Calculated properties

Q: What does SOGGA give for Sn₄LiPt₃Sr₂ (P4̄m2, #115)?
A: The ΔHf is -0.74 eV atom⁻¹.

Task: estimate the EAM (force field) result for Cu₄Ni (P4₂/m, #84) (at 12 GPa).
Answer: atomic volume 10.9 Å3/atom

Q: What does WC give for MnZrO₄ (P2₁/c, #14) (at 6 GPa)?
A: The magnetic moment per atom is 0.00 Bohr magnetons per atom.

Q: What does PBEsol give for AlNiCoNb (P4̄3m, #215) (remark: doubtful)?
A: The magnetic moment per atom is 0.28 Bohr magnetons per atom.

Task: estimate the r2SCAN+rVV10 result for Al₅GaN₅Sb (P3m1, #156) (+2.25% (0001) biaxial strain, out-of-plane dimension fixed) (remark: doubtful: two programs disagree under rev-vdW-DF2).
Answer: total energy per atom referenced to zero strain 15.14 meV atom⁻¹

Q: What does r2SCAN give for AgNiBa₄O₈ (Cmmm, #65) (+2% strain along [100], no Poisson relaxation)?
A: The magnetic moment per atom is 0.05 Bohr magnetons per atom.

Task: estimate the PBEsol result for MnKSb (P4/nmm, #129).
Answer: atomic volume 27.6 Å3/atom
When it is measured, the volume is 29.00 Å³/atom (diffraction).

Q: What does r2SCAN+D3(BJ) give for orthorhombic MoF₆?
A: The computed band gap Eg is 4.42 eV.